DFT results

- Sc3GaN4 (space group I4/mmm), (100) surface, 6.7 Å film: DFT-PBE IP 3.9 eV
- monoclinic zirconium oxide, (010) face, 10.5-Å-thick slab: RPBE IP 3.3 eV
- GeSb2Se2Te2, sheet: DFT-HSE06 (remark: doubtful) IP 6.3 eV
- rock-salt lead(II) selenide (space group Fm-3m), (110) face, 8.8-Å-thick slab: revTPSS IP 4.7 eV
- 3R-zirconium(II) chloride, nanosheet, N = 3 layers: HSE06@PBE IP 4.1 eV
- diamond cubic Si (space group Fd-3m), (111) surface, 15.7 Å film, hydrogen-capped: DFT-r2SCAN IP 4.9 eV
- KLaHf₂O₆ (space group Imm2), (100) face, 5.9-Å-thick slab: DFT-r2SCAN IP 5.5 eV
- wurtzite boron monophosphide, (10-10) face, 5.5-Å-thick slab: DFT-PBEsol IP 5.4 eV
- Ge2SbAlSe5 (space group P3m1), sheet, 1 layer: LDA+SOC (remark: doubtful) IP 5.9 eV
- ScNbC2 (space group R-3m), (10-10) surface, 3.7 Å film: DFT-PBE IP 3.5 eV
- LiBiCl₄ (space group C2/m), nanosheet, 1 monolayer: PBE+D3 IP 7.5 eV
- GeSiN₂O (space group Cc), (010) face, 8.4-Å-thick slab: DFT (LDA) IP 6.8 eV
- In₂AlP₂As (space group Imm2), (100) face, 6.2-Å-thick slab: HSE06@PBE IP 5.8 eV
- ordered GaP₀.₅As₀.₅ (space group Pmn2₁), (100) face, 5.9-Å-thick slab: DFT-PBEsol IP 5.2 eV
- 2H-gallium(III) arsenide, (10-10) face, 3.4-Å-thick slab: DFT (LDA) IP 5.5 eV; vs lab value: GaAs (phase not stated): ionisation energy 5.47 eV (photothreshold)
- SrTaNO2 (space group Pmc21), (010) surface, 17.2 Å film: DFT-PBE IP 5.6 eV
- wurtzite gallium(III) nitride, (10-10) face, 8.3-Å-thick slab: DFT-r2SCAN IP 5.9 eV; vs lab value: GaN (P63mc): ionisation energy 7.5 eV (p-type; sum of electron affinity and band gap)
- ScCu3In2O6 (space group C2/m), (010) surface, 14.8 Å film: r2SCAN+rVV10 IP 4.3 eV
- alpha-LiGaO2 (space group R-3m), (11-20) surface, 4.3 Å film: HSE06@PBE IP 6.8 eV
- GaInO3 (space group R3c), (11-20) surface, 7.9 Å film: DFT-r2SCAN IP 7.1 eV
- GaAl₂NAs₂ (space group Imm2), (100) face, 3.8-Å-thick slab: DFT (LDA) IP 5.7 eV
- ZnSnI6, sheet: HSE06@PBE IP 6.7 eV
- LaAgZnAs₂ (space group P3m1), (11-20) face, 4.3-Å-thick slab: DFT-PBEsol IP 4.0 eV
- GaAl2AsSb2 (space group Imm2), (010) surface, 6.4 Å film: DFT-PBEsol IP 4.9 eV
- PbS (space group P63mc), (10-10) surface, 14.2 Å film: DFT-r2SCAN IP 5.0 eV; vs lab value: PbS (Fm-3m): ionisation energy 5 eV (photoemission threshold)
- Ga3NPAs (space group Cm), (010) surface, 3.7 Å film: vdW-DF-cx IP 5.5 eV
- SrAlGeH (space group P3m1), (11-20) face, 8.5-Å-thick slab: HSE06@PBE IP 4.2 eV
- ordered GeS₀.₅Se₀.₅ (space group Pmc2₁), nanosheet, N = 2 layers: rev-vdW-DF2 (remark: doubtful) IP 4.8 eV; vs lab value: GeS0.5Se0.5 (alloy, Pnma): ionisation energy 5.6 eV (XPS)
- Si₃N₄ (trisilicon tetranitride), slab cut parallel to the (0001) plane, thickness ~7 Å, As replacing the outermost N atoms: HSE06@PBE IP 5.9 eV
- chalcopyrite copper indium disulfide (space group I-42d), (110) face, 5.8-Å-thick slab: DFT-HSE06 IP 5.9 eV; vs lab value: CuInS2 (I-42d): ionisation energy 5.05 eV
- In₃P₂Sb (space group I-4m2), (100) face, 8.6-Å-thick slab: DFT (LDA) IP 4.9 eV
- W₂MoS₃Se₃ (space group Cm), nanosheet, 1 monolayer: optB86b-vdW (remark: doubtful) IP 5.5 eV